| Compound | Space group | Case | Functional | Remark | Result | experiment |
|---|---|---|---|---|---|---|
| In2GaPAs2 | Cm | - | GGA-PBEsol | - | volume 25.3 Å³ per atom | - |
| trigonal TiTaTe4 | P-3m1, #164 | Zr_{Ti} center, 1-in-4 replacement | rev-vdW-DF2 | - | lattice constant a 3.732 Å; lattice constant c 13.42 Å; mean distance from the doped site to its 6 nearest neighbours 2.852 Å; change in volume per atom 1.493 % | - |
| rhombohedral InTe | R3m, #160 | 2D sheet, 1 ML | PBE+D3(BJ) | - | energy of formation -0.19 eV per atom | - |
| 3R-MoSe2 | - | 2D sheet, 2 ML | PBE+D3(BJ) | - | cleavage energy 0.58 J/m² | - |
| trigonal Sn2Si6C7Ge | P3m1, #156 | neutral V_{C} center (site 7 of 7), 48-atom supercell | GGA-PBEsol | - | density of states within about 0.4 eV of the Fermi level 0.190 states/eV per atom | - |
| rhombohedral Pb2CGe | R3m, #160 | - | PET-MAD-S 1.6 (machine-learned potential) | - | lowest optical phonon at the zone centre (negative if imaginary) 41.42 cm⁻¹ | - |
| Be2Ir4GaAl | R-3m | neutral Ir vacancy (next to 1 Al, 4 Be and 3 Ga), 32-atom cell | GGA-PBEsol | - | density of states within about 0.4 eV of the Fermi level 0.359 states/eV per atom | - |
| tetragonal NaFeAs | P4/nmm, #129 | neutral V_{Na} center, 24-atom supercell | r2SCAN+rVV10 | - | density of states within about 0.4 eV of the Fermi level 0.592 states/eV per atom | - |
| orthorhombic Sr2Pt2Cd (100) | Immm, #71 | 9.1-Å-thick slab | GGA-PBEsol | - | density of states within about 0.2 eV of the Fermi level 0.451 states/eV per atom | - |
| rhombohedral Sc3InN4 (11-20) | R-3m, #166 | 8.0-Å-thick slab | GGA-PBEsol | - | computed smallest direct gap 0.541 eV | - |
| In2Bi | P63/mmc | (11-20) surface, 8.3 Å film | GGA-PBE | doubtful | density of states within about 0.2 eV of the Fermi level 0.352 states/eV per atom | - |
| IrCuAl4 | I422 | (100) surface, 9.1 Å film | vdW-DF-cx | - | density of states within about 0.2 eV of the Fermi level 0.377 states/eV per atom | - |
| orthorhombic Ir3Pt (010) | Pmmn, #59 | 7.7-Å-thick slab | GGA-PBEsol | - | density of states within about 0.2 eV of the Fermi level 1.356 states/eV per atom | - |
| rhombohedral LiGaAsI | R3m, #160 | neutral V_{As} center, 28-atom supercell | PBE+D3(BJ) | - | computed widest gap near the Fermi level 0.651 eV; computed gap between filled and empty levels 0.000 eV | - |
| tetragonal Ga2S2Te | I41md, #109 | Hg_{Ga} center, 1-in-12 replacement | PBE+D3 | doubtful: it includes the strain energy of another functional's geometry | substitution energy 2.00 eV | - |
| hexagonal MnZn3 | P63/mmc, #194 | - | GGA-PBE | - | volume 14.1 Å³ per atom | MnZn3 (Pm-3m): volume = 14.38 Å³/atom (diffraction) |
| trigonal In3GaSe4 | P3m1, #156 | Sb_{Se} center (site 1 of 4), 1-in-16 replacement | PBE+D3(BJ) | - | computed gap between filled and empty levels 0.000 eV | - |
| rhombohedral Sn2SeS3 | R-3m, #166 | - | GGA-PBE | - | energy of formation -0.35 eV per atom | - |
| trirutile MgTa2O6 (001) | - | 18.5-Å-thick slab | DFT-LDA | - | computed band gap 2.66 eV | bulk MgTa2O6 (P42/mnm): band gap = 4.28 eV (absorption edge in optical transmission) |
| B20 PtGa (001) | - | 7.5-Å-thick slab | GGA-PBE | - | work function 4.66 eV | - |
| tetragonal LiMnPO4 (100) | I-4, #82 | 4.8-Å-thick slab | GGA-PBEsol | - | ionization potential 4.57 eV | - |
| 6H-ZnS | P63mc | (10-10) surface, 10.9 Å film | PBE+rVV10L | doubtful: it includes the strain energy of another functional's geometry | surface energy 0.92 J/m² | - |
| tetragonal LaZnPO | P4/nmm, #129 | neutral V_{Zn} center, -2.4% biaxial epitaxial strain on (001) (ordered-phase indexing), 32-atom simulation cell | WC | - | net spin moment of the cell 0.000 μB; largest spin moment on one atom 0.000 μB | - |
| LiInTe2 | P3m1 | (11-20) surface, 11.3 Å film | GGA-PBEsol | - | mean distance to the nearest neighbour 2.703 Å; distance between the film's outermost nuclei 9.956 Å; shortest distance between two atoms 2.624 Å | - |
| trigonal Ga2AlP3 | P3m1, #156 | Si_{Ga} center (site 1 of 2), 1-in-8 replacement | SevenNet-0 (machine-learned potential) | - | substitution energy 0.59 eV | - |
| NiAs-type SnCu (10-10) | - | 7.1-Å-thick slab | GGA-PBE | - | density of states within about 0.2 eV of the Fermi level 0.487 states/eV per atom | - |
| tetragonal Rb2BrI | P4/mmm, #123 | neutral H_{i} center, 32-atom supercell | PBE0 | - | computed widest gap near the Fermi level 3.970 eV; computed gap between filled and empty levels 3.970 eV; net spin moment of the cell 1 μB; largest spin moment on one atom 0.333 μB | - |
| PtPd2NiGe4 | Pm | - | PET-OMat-S (machine-learned potential) | - | bulk modulus 125 GPa | - |
| tetragonal Mn2CoNi (110) | P4/mmm, #123 | 8.1-Å-thick slab | DFT-LDA | doubtful: it includes the strain energy of another functional's geometry | surface energy 2.51 J/m² | - |
| TaGeSi | P3212 | Sn substituting for Ta, 1 in 9 | GGA-PBEsol | - | density of states within about 0.4 eV of the Fermi level 0.355 states/eV per atom | - |
| trigonal CdZnO2 | P3m1, #156 | Ga_{Zn} center, 1-in-9 replacement | DFT-LDA | - | computed gap between filled and empty levels 0.000 eV | - |
| Mg3Cd2ZnSe6 | Cm | - | HSE03 | - | computed widest gap near the Fermi level 2.379 eV; computed gap between filled and empty levels 2.379 eV | - |